Calculated properties

At the PET-OMAD-S+D3(BJ) (machine-learned potential) level, ordered AlP<sub>0.5</sub>Sb<sub>0.5</sub> [P3m1] (uniaxial strain ε = -1.5% along [11-20]) shows an atomic volume of 23.6 A^3/atom.
At the PW91 level, AlGaO<sub>3</sub> [R3c] shows an atomic volume of 9.4 A^3/atom.
According to DFT (PBEsol), BiScO3 [R3c] has an atomic volume of 13.5 A^3/atom. Experimentally, BiScO3 (C2) has a volume of 13.73 Å³/atom (diffraction).
According to DFT (PBEsol), AlB<sub>2</sub>N<sub>3</sub> [P6<sub>3</sub>mc] (biaxially strained by -0.5% in the (0001) plane) has an atomic volume of 7.3 A^3/atom.
According to DFT (PBEsol), NiCo<sub>2</sub>VSi<sub>2</sub> [P2<sub>1</sub>/m] (uniaxial strain ε = -1% along [001]) has an atomic volume of 11.2 A^3/atom.
According to DFT (PBE), Rb2HgF4 [I4/mmm] has an atomic volume of 22.0 A^3/atom.
At the SCAN level, ScLaSi<sub>2</sub>O<sub>7</sub> [C2] (biaxially strained by +2.4% in the (010) plane) shows an atomic volume of 13.0 A^3/atom.
According to DFT (PBE), In<sub>2</sub>Cu<sub>2</sub>AgNi [P-6m2] (under 3 GPa) has an atomic volume of 15.8 A^3/atom.
According to r2SCAN meta-GGA, Co2P2TiZr [P-4m2] has an atomic volume of 14.3 A^3/atom.
According to DFT (PBEsol), MoHfN<sub>2</sub> [P-6m2] (under 15 GPa) has an atomic volume of 10.2 A^3/atom.
At the SevenNet-l3i5 (machine-learned potential) level, K2TaNbO6 [R3m] (-1.5% biaxial strain in the (11-20) plane) shows an atomic volume of 13.1 A^3/atom.
According to SevenNet-l3i5 (machine-learned potential), R8 elemental silicon [R-3] (remark: doubtful) has an atomic volume of 18.4 A^3/atom. As measured, Si (Fd-3m) has a volume of 20.02 Å³/atom (300 K, diffraction).